compound  space group  system  theory  remark  result  experiment
Sc2C  P-3m1  -  PBEsol  -  volume 17.5 Å^3/atom  -
InAlPAs  Pmm2  -0.5% (001) biaxial strain  PBEsol+D3(BJ)  doubtful  conduction-band effective mass 0.10 m₀  -
Ruddlesden-Popper Sr2TiO4  I4/mmm  -  PBEsol  without LO-TO splitting  ω_max(Γ) 557 cm-1  highest zone-centre phonon 578 cm⁻¹ (powder, Raman)
TaAl  P-3m1  -  SevenNet-l3i5 (machine-learned potential)  -  lowest ω_opt(Γ) (< 0 if imaginary) 36.11 cm-1  -